Computed values

Calculations on La$_{4}$Pt$_{2}$Au (I$\bar{4}$2d) with r2SCAN, harmonic yield a lowest Γ-point optical phonon frequency (r2SCAN, negative if imaginary) of -22 cm⁻¹, a maximum Γ-point phonon frequency ω$_{max}$ (r²SCAN, no non-analytic term correction) of 124 cm⁻¹, a lowest r2SCAN phonon frequency at zone-boundary points q = G/2 (negative if imaginary) of -9 cm⁻¹, a softest unstable phonon frequency calculated with the r2SCAN functional (negative, or 0 if there is none) of -22 cm⁻¹ and a maximum phonon wavenumber at the r2SCAN level of 124 cm⁻¹. Calculations on 2H-copper aluminum oxide (P6$_{3}$/mmc) with r2SCAN, harmonic yield a lowest Γ-point optical phonon frequency (r2SCAN, negative if imaginary) of 77 cm⁻¹, a maximum Γ-point phonon frequency ω$_{max}$ (r²SCAN, no non-analytic term correction) of 862 cm⁻¹, a lowest r2SCAN phonon frequency at zone-boundary points q = G/2 (negative if imaginary) of 43 cm⁻¹, a softest unstable phonon frequency calculated with the r2SCAN functional (negative, or 0 if there is none) of 0 cm⁻¹, a maximum phonon wavenumber at the r2SCAN level of 881 cm⁻¹ and an average phonon frequency (r2SCAN) of 420 cm⁻¹. In the lab, CuAlO2 (rhombohedral delafossite, R-3m) shows a highest zone-centre phonon of 767.2 cm⁻¹ (Raman spectroscopy). Calculations on rock-salt zirconium monophosphide (at: L) with r2SCAN, harmonic yield a lowest Γ-point optical phonon frequency (r2SCAN, negative if imaginary) of 312 cm⁻¹, a maximum Γ-point phonon frequency ω$_{max}$ (r²SCAN, no non-analytic term correction) of 312 cm⁻¹, a lowest r2SCAN phonon frequency at zone-boundary points q = G/2 (negative if imaginary) of 68 cm⁻¹, a softest unstable phonon frequency calculated with the r2SCAN functional (negative, or 0 if there is none) of 0 cm⁻¹, a maximum phonon wavenumber at the r2SCAN level of 366 cm⁻¹ and an average phonon frequency (r2SCAN) of 225 cm⁻¹. Calculations on Cs$_{3}$LaI$_{4}$Br$_{2}$ (P$\bar{4}$) with r2SCAN+rVV10, harmonic yield a lowest Γ-point optical phonon frequency (r2SCAN, negative if imaginary) of 21 cm⁻¹, a maximum Γ-point phonon frequency ω$_{max}$ (r²SCAN, no non-analytic term correction) of 161 cm⁻¹, a lowest r2SCAN phonon frequency at zone-boundary points q = G/2 (negative if imaginary) of 13 cm⁻¹, a softest unstable phonon frequency calculated with the r2SCAN functional (negative, or 0 if there is none) of 0 cm⁻¹, a maximum phonon wavenumber at the r2SCAN level of 174 cm⁻¹ and an average phonon frequency (r2SCAN) of 66 cm⁻¹. With r2SCAN, harmonic, we obtain for Zr$_{3}$Sn (Pm$\bar{3}$m) a lowest Γ-point optical phonon frequency (r2SCAN, negative if imaginary) of 147 cm⁻¹, a maximum Γ-point phonon frequency ω$_{max}$ (r²SCAN, no non-analytic term correction) of 181 cm⁻¹, a lowest r2SCAN phonon frequency at zone-boundary points q = G/2 (negative if imaginary) of 54 cm⁻¹, a softest unstable phonon frequency calculated with the r2SCAN functional (negative, or 0 if there is none) of 0 cm⁻¹, a maximum phonon wavenumber at the r2SCAN level of 199 cm⁻¹ and an average phonon frequency (r2SCAN) of 129 cm⁻¹. With r2SCAN, harmonic, we obtain for ScPdSn (P$\bar{6}$2c) (element: Sn) a lowest Γ-point optical phonon frequency (r2SCAN, negative if imaginary) of 56 cm⁻¹, a maximum Γ-point phonon frequency ω$_{max}$ (r²SCAN, no non-analytic term correction) of 247 cm⁻¹, a lowest r2SCAN phonon frequency at zone-boundary points q = G/2 (negative if imaginary) of 36 cm⁻¹, a softest unstable phonon frequency calculated with the r2SCAN functional (negative, or 0 if there is none) of 0 cm⁻¹, a maximum phonon wavenumber at the r2SCAN level of 247 cm⁻¹ and an average phonon frequency (r2SCAN) of 142 cm⁻¹. Calculations on Cs2ThI6 (No. 225) (element: Cs) with r2SCAN+rVV10, harmonic yield a lowest Γ-point optical phonon frequency (r2SCAN, negative if imaginary) of -12 cm⁻¹, a maximum Γ-point phonon frequency ω$_{max}$ (r²SCAN, no non-analytic term correction) of 153 cm⁻¹, a lowest r2SCAN phonon frequency at zone-boundary points q = G/2 (negative if imaginary) of -10 cm⁻¹, a softest unstable phonon frequency calculated with the r2SCAN functional (negative, or 0 if there is none) of -12 cm⁻¹ and a maximum phonon wavenumber at the r2SCAN level of 170 cm⁻¹. Calculations on half-Heusler lithium zinc phosphide with r2SCAN, harmonic yield a lowest Γ-point optical phonon frequency (r2SCAN, negative if imaginary) of 233 cm⁻¹, a maximum Γ-point phonon frequency ω$_{max}$ (r²SCAN, no non-analytic term correction) of 377 cm⁻¹, a lowest r2SCAN phonon frequency at zone-boundary points q = G/2 (negative if imaginary) of 98 cm⁻¹, a softest unstable phonon frequency calculated with the r2SCAN functional (negative, or 0 if there is none) of 0 cm⁻¹, a maximum phonon wavenumber at the r2SCAN level of 427 cm⁻¹ and an average phonon frequency (r2SCAN) of 256 cm⁻¹. Experiment gives it a highest zone-centre phonon of 363 cm⁻¹ (Raman scattering). Calculations on CaPd$_{3}$H (Pm$\bar{3}$m) with r2SCAN, harmonic yield a lowest Γ-point optical phonon frequency (r2SCAN, negative if imaginary) of -254 cm⁻¹, a maximum Γ-point phonon frequency ω$_{max}$ (r²SCAN, no non-analytic term correction) of 221 cm⁻¹, a lowest r2SCAN phonon frequency at zone-boundary points q = G/2 (negative if imaginary) of -254 cm⁻¹ and a maximum phonon wavenumber at the r2SCAN level of 240 cm⁻¹. With r2SCAN+rVV10, harmonic, we obtain for K2UO4 (I4/mmm) (element: K) a lowest Γ-point optical phonon frequency (r2SCAN, negative if imaginary) of 104 cm⁻¹, a maximum Γ-point phonon frequency ω$_{max}$ (r²SCAN, no non-analytic term correction) of 691 cm⁻¹, a lowest r2SCAN phonon frequency at zone-boundary points q = G/2 (negative if imaginary) of -21 cm⁻¹, a softest unstable phonon frequency calculated with the r2SCAN functional (negative, or 0 if there is none) of -21 cm⁻¹ and a maximum phonon wavenumber at the r2SCAN level of 809 cm⁻¹. With r2SCAN, harmonic, we obtain for CaIrH$_{3}$ (Pm$\bar{3}$m) (element: Ir) a lowest Γ-point optical phonon frequency (r2SCAN, negative if imaginary) of 159 cm⁻¹, a maximum Γ-point phonon frequency ω$_{max}$ (r²SCAN, no non-analytic term correction) of 1164 cm⁻¹, a lowest r2SCAN phonon frequency at zone-boundary points q = G/2 (negative if imaginary) of 73 cm⁻¹, a softest unstable phonon frequency calculated with the r2SCAN functional (negative, or 0 if there is none) of 0 cm⁻¹, a maximum phonon wavenumber at the r2SCAN level of 1464 cm⁻¹ and an average phonon frequency (r2SCAN) of 612 cm⁻¹.